Computed values

compound  symmetry  system  theory  remark  result  experiment
Bi₂VSbO₈  I4̄  -  vdW-DF2  -  hole conductivity effective mass (directional harmonic mean) 1.369 m_0  -
HfPb₂  P4/nmm  -  r2SCAN  -  D(E) averaged from about 0.2 eV below to about 0.2 eV above E_F 0.651 states/eV per atom  -
CaAu₄P₂  R3̄m  -  AM05  -  D(E) averaged from about 0.2 eV below to about 0.2 eV above E_F 0.166 states/eV per atom  -
Sn₂Pb₂SeTe₃  R3m  -  r2SCAN+rVV10  -  density 7.312 g cm⁻³; mean distance to the closest neighbouring atom 3.124 Å; unit-cell parameter a 4.471 Å; c 43.82 Å; ⟨d_NN⟩ (Pb site, 6-fold coordination) 3.198 Å  -
WTiSi₃C₅  P3m1  -  HSE06  -  volume per atom 11.3 Å³/atom  -
Be₃Hg₂ZnS₆  P3m1  -  MS0  -  volume per atom 18.7 Å³/atom  -
Sr₂Cu₂ZnO₂Se₂  I4/mmm  -  PBEsol  -  volume per atom 16.3 Å³/atom  -
Ca₄Bi₂O  I4/mmm  +3% [100]/[001] shear strain  DSH  -  theoretical lowest direct bandgap 2.037 eV  -
Fr5CuO2Se  P4/mmm  -  PBEsol  doubtful  hole conductivity effective mass (directional harmonic mean) 1.929 m_0  -
CdHg₃ZnS₅  R3m  under 1 GPa pressure  r2SCAN  -  volume change -1.555 %  -
delafossite CuInO2  R-3m  -1.5% uniaxial strain along [11-20]  r2SCAN  -  volume per atom 13.6 Å³/atom  unstrained CuInO2 (R-3m): volume 13.60 Å³/atom (diffraction)
Nb₃Co₂In₃  P6̄2m  -  PBEsol  -  bulk modulus K 158 GPa  -
aluminum niobate  Pnc2  -  MVS  doubtful  electron band mass 3.12 m_0  -
Na₂AsPS₄  P1  -  PET-OMat-S (machine-learned potential)  -  Voigt–Reuss–Hill shear modulus 9.68 GPa; VRH Young's modulus 24.07 GPa; max. Γ phonon freq. (computed cell) 495.1 1/cm; ν_VRH 0.243; polycrystalline longitudinal elastic wave velocity v_l 3.479 km/s; shear sound speed (polycrystalline) 2.026 km/s  -
Hf₂Ti₂CN₃  P3̄m1  -  PBEsol  -  volume per atom 10.6 Å³/atom  -
Cs₂Sn₂O₃  R3̄m  -  MACE-MPA-0 (machine-learned potential)  -  E_form -1.55 eV atom⁻¹  -
CaPt₃B₂  P6/mmm  -  PBEsol  -  minimum optical phonon frequency ω_min at the Γ point (imaginary modes negative) -41.15 1/cm  -
LuYTa₂O₈  P2  -  HSE06  -  minimum optical phonon frequency ω_min at the Γ point (imaginary modes negative) 92.49 1/cm  -
RhNiCu  P4mm  -  HISS  -  D(E) averaged from about 0.2 eV below to about 0.2 eV above E_F 0.321 states/eV per atom; electron spin polarization in an energy window around E_F -43.18 %; maximum site-projected spin moment 1.455 μ_B  -
MgZn₂O₃  Cmc2₁  -  r2SCAN+D3(BJ)  -  direction-averaged optical dielectric constant 3.630; direction-averaged n(0) 1.905  -
CuHg₂InTe₄  Cm  -  r2SCAN  -  volume per atom 32.8 Å³/atom  -
Ta₃NbW₄  Cmmm  -  LDA  doubtful: it includes the strain energy of another functional's geometry  E_form -0.07 eV atom⁻¹  -
Ta₂WSiC₄  P3m1  (0001) in-plane biaxial strain of +1.6%, no out-of-plane cell relaxation  HSE06  without LO-TO splitting  maximum zone-center phonon frequency (no LO-TO splitting) 713 1/cm  -
Cd₃Zn₂Te₅  I4̄m2  -  TASK  -  electron band mass 0.14 m_0  -